First-principles data

We ran r²SCAN+U on ZnMnF$_{5}$ (zinc manganese fluoride) in C2/c and found that its volume is 13 Å³ per atom. When the Fe-Ga compound FeGa$_{3}$ in P4$_{2}$/mnm is calculated with r²SCAN, the volume is 16 Å³ per atom. Measurements on it find a volume of 16.07 Å³/atom (diffraction). When Rh$_{2}$P (rhodium phosphide) in Fm-3m is calculated with r²SCAN, the volume is 14 Å³ per atom. When it is measured, the volume is 13.85 Å³/atom (diffraction). We ran r²SCAN+U on Cr1 Fe1 O6 Te1 in P4$_{2}$nm and found that its volume is 11 Å³ per atom.